{"formula": "ScInN2", "sg": "R-3m", "case": "+3% biaxial strain in the (11-20) plane", "xc": "DFT (r2SCAN)", "average volume per atom [Å^3/atom]": 12.5}
{"formula": "ordered W0.5Mo0.5O3", "sg": "P4/mmm", "case": "pressurized to 3 GPa", "xc": "PET-OMAD-S (machine-learned potential)", "average volume per atom [Å^3/atom]": 13.5}
{"formula": "Ge2HfSnO6", "sg": "I4mm", "case": "pressurized to 6 GPa", "xc": "DFT (r2SCAN)", "average volume per atom [Å^3/atom]": 12.9}
{"formula": "indium monobismuthide", "sg": "Immm", "xc": "DFT (PBEsol)", "average volume per atom [Å^3/atom]": 29.0, "experiment": "InBi (P4/nmm): volume = 29.88 Å³/atom (diffraction)"}
{"formula": "BiMn2Li2O6", "sg": "C2/m", "xc": "PBE+U", "average volume per atom [Å^3/atom]": 12.5}
{"formula": "novgorodovaite (CaCH2O3Cl)", "case": "ε_biax = -1.5% in the (001) plane", "xc": "DFT (r2SCAN)", "average volume per atom [Å^3/atom]": 11.5, "experiment": "unstrained CaCH2O3Cl (C2/m): volume = 11.88 Å³/atom (diffraction)"}
{"formula": "corundum-type diindium trioxide", "sg": "R-3c", "xc": "PET-OMat-S+D3(BJ) (machine-learned potential)", "average volume per atom [Å^3/atom]": 13.0, "experiment": "volume = 12.61 Å³/atom (diffraction)"}
{"formula": "2H-gold", "xc": "EAM (force field)", "average volume per atom [Å^3/atom]": 17.0, "experiment": "volume = 17.77 Å³/atom (diffraction)"}
{"formula": "CSi2", "sg": "P3m1", "xc": "DFT (PBE)", "average volume per atom [Å^3/atom]": 12.9}
{"formula": "Sn2PbBaO6", "sg": "Amm2", "case": "ε_biax = -0.5% in the (001) plane", "xc": "DFT (PBEsol)", "average volume per atom [Å^3/atom]": 13.8}
{"formula": "GaAl2", "sg": "I4/mmm", "case": "-0.8% uniaxial strain along [100]", "xc": "PET-OMat-S (machine-learned potential)", "average volume per atom [Å^3/atom]": 17.0}
{"formula": "InTl", "sg": "Imma", "xc": "PET-MAD-S 1.6 (machine-learned potential)", "average volume per atom [Å^3/atom]": 28.3}